Computed values

[r2SCAN+rVV10] Tl2WO4 [C2221, #20], (110) surface plane: surface energy σ = 0.3 J/m2
[r2SCAN] Li4DyAl8 [I4/mmm, #139]: density = 3.16 g/cm³, signed distance to the hull of all other phases (positive above) = 64 meV atom⁻¹, density of states at the Fermi energy = 0.29 per eV per atom
[r2SCAN] Ti6ReO14 [P-421m]: enthalpy of formation = -3.1 eV per atom
[r2SCAN] AgPbAuO2 [C2/c], (211) surface: ionization potential (IP) = 5.2 eV
[r2SCAN] ordered AlAs0.5P0.5 [Pmc21, #26], (100) surface plane: surface energy σ = 0.8 J/m2
[r2SCAN] CaRh3Si2 [Imma]: average volume per atom = 16 Å^3/atom
[r2SCAN] Co3SbTe2 [Cmcm, #63], (100) surface plane: electron work function = 4.8 eV
[r2SCAN+D4] LiGeSeS [P21, #4]: density = 3.43 g/cm³
[r2SCAN] Sr2MgCdAs2Se [R3m, #160], V_Se⁰, Se-rich: formation energy E_f = 5.1 eV
[r2SCAN] CoRuAl2 [Fm-3m]: shear elastic modulus = 128 GPa, modulus of elasticity = 311 GPa
[r2SCAN+rVV10] NaLuP2S6 [R3, #146], no spin: average volume per atom = 23 Å^3/atom; vs experiment: NaLuP2S6 (P-1): volume 21.83 Å³/atom (298 K, diffraction)
[r2SCAN] pseudowollastonite-type SrSiO3, (110) surface plane: surface energy σ = 0.9 J/m2
[r2SCAN+U] Mg4V4SiP15O48 [P1, #1] (remark: the magnetic order is undecided): largest atom-resolved magnetic moment = 2.18 Bohr magnetons, Js = 0.15 T, magnitude of the spin polarization at the Fermi level = 100 %, min(E_non-FM) − EFM = 0.0 meV per magnetic atom
[r2SCAN] LuHfCuAl3 [R3m, #160]: density = 7.99 g/cm³, signed distance to the hull of all other phases (positive above) = 44 meV atom⁻¹, cohesive energy (E_coh) = 4.69 eV per atom, density of states at the Fermi energy = 0.60 per eV per atom
[r2SCAN] ZrBe2 [I41/amd, #141]: mean formation energy of a set of vacancies = 2.24 eV
[r2SCAN] Ba6CaNi2W3O18 [P-3m1, #164]: largest atom-resolved magnetic moment = 1.62 Bohr magnetons, Js = 0.00 T, min(E_non-FM) − EFM = -11 meV per magnetic atom